Computed values

Calculations on a two-dimensional (2D) nanosheet of ZrPtS2Se2 (+4.5% uniaxial strain along the shortest lattice vector) with MS2 yield a calculated band gap of 0.87 eV. Calculations on TaVO5 in #6 (lattice parameters set to TaNbO5 values) with PBE yield a mean distance to the nearest neighbour of 1.872 Å and a mean distance from the V site to its 6 nearest neighbours of 2.001 Å. With PBEsol, we obtain for K2NaGaAs2 in #72 ((001) in-plane biaxial strain of -1%) a volume of 26.6 Å³ per atom. Experimentally, unstrained K2NaGaAs2 (Ibam) has a volume of 27.31 Å³/atom (diffraction). With PBEsol, we obtain for orthorhombic LaScO3 (+3% strain applied along the [100] axis) a calculated smallest direct gap of 3.838 eV. Experiment gives unstrained LaScO3 (Pnma) a band gap of 6.0 eV (onset of optical conductivity). With PBE, we obtain for Ga2AlAs3 in #44 (remark: without LO-TO splitting) a highest zone-center phonon of 345 cm⁻¹. Calculations on HfN in P63/mmc (+0.5% biaxial strain in the (0001) plane) with PBEsol yield a volume of 11.5 Å³ per atom. Measurements on unstrained HfN (Fm-3m) find a volume of 11.53 Å³/atom (diffraction). With GFN1-xTB (tight binding), we obtain for GaB5N5As in #156 a calculated band gap of 0.00 eV. Calculations on PbSnSSe in #160 with PET-OMat-S (machine-learned potential) yield a volume of 27.5 Å³ per atom. With PBE+U, we obtain for Y3BiMn4O14 in #166 a lattice constant a of 7.147 Å and a lattice constant c of 17.40 Å. With SevenNet-l3i5 (machine-learned potential), we obtain for CoPd3Si4 in #99 a lowest optical phonon at the zone centre (negative if imaginary) of 68.23 cm⁻¹. With PBE, we obtain for InGaO3 in #8 ((100) in-plane biaxial strain of +1.5%) an electron effective mass of 0.16 electron masses. Calculations on SrSi2Ge in P4/mmm (at 0.5 GPa) with PBE+SOC yield a volume of 21.0 Å³ per atom.